First-principles data

With PBEsol, we obtain for a sheet of LaZrBr2 (+2.4% biaxial strain in its plane) (remark: doubtful) a WF of 4.29 eV.

Calculations on SrCo2Sn2O8 (P1) with PBE+U yield a largest local magnetic moment (spin contribution) of 3.020 μB.

With PET-OMat-S (machine-learned potential), we obtain for HfCo6Ge3Si3 (No. 187) (remark: without LO-TO splitting) a highest optical phonon frequency at Γ of 443 cm⁻¹.

With r2SCAN, we obtain for Hf3Co3GeSi2 (No. 189) (remark: doubtful) a net magnetization of 0.17 μB per atom.

Calculations on AuCo3In4 (No. 156) with MACE-MPA-0 (machine-learned potential) yield a lowest ω_opt(Γ) (< 0 if imaginary) of 22.14 cm⁻¹.

Calculations on Sr2Au2SiGe (No. 25) (on the lattice of Sr2Cu2SiGe) with PBEsol yield a density of states within about 0.2 eV of the Fermi energy of 0.477 states/eV per atom.

With MACE-MPA-0 (machine-learned potential), we obtain for Fe2CoNiB4 (Pm) a formation energy of -0.33 eV atom⁻¹.

Calculations on cubic GaAs (+1.5% biaxial strain in the (001) plane) with rSCAN yield a strain energy of 3.789 meV per atom and an average in-plane normal stress (+ tensile, − compressive) of 1.780 GPa.

Calculations on WC-type MoN (No. 187) (-2% uniaxial strain along [1-100]) with PBEsol yield a V/N of 9.8 Å^3/atom. Experimentally, unstrained MoN (P63mc) has a volume of 10.01 Å³/atom (diffraction).

With SevenNet-l3i5 (machine-learned potential), we obtain for NiWMoAl (No. 216) a lowest ω_opt(Γ) (< 0 if imaginary) of 69.70 cm⁻¹.

Calculations on Mg2ZnO3 (No. 164) (+1.5% biaxial strain in the (0001) plane) with PET-OMat-S (machine-learned potential) yield a V/N of 10.1 Å^3/atom.

With SevenNet-0 (machine-learned potential), we obtain for MoPtNi (Imm2) (+1% uniaxial strain along [001]) a V/N of 13.9 Å^3/atom.

Calculations on Sn3Si5 (No. 160) with PET-MAD-S 1.6 (machine-learned potential) (remark: without LO-TO splitting) yield a highest optical phonon frequency at Γ of 459 cm⁻¹.

With MS2, we obtain for GeSiN2O (No. 1) (P1 order with 62% unlike pairs) (remark: doubtful: it includes the strain energy of another functional's geometry) a formation energy of -1.10 eV atom⁻¹.

Calculations on hexagonal LiO (+1% uniaxial strain along [11-20]) with PBE (remark: doubtful) yield a hole effective mass (harmonic mean over directions) of 2.710 m₀.

Calculations on β-Ge3N4 (+1.5% biaxial strain in the (0001) plane, other dimensions held) with PBEsol (remark: without LO-TO splitting) yield a highest optical phonon frequency at Γ of 857 cm⁻¹. Experiment gives unstrained Ge3N4 (Fd-3m) a highest zone-centre phonon of 856 cm⁻¹ (powder, Raman spectroscopy).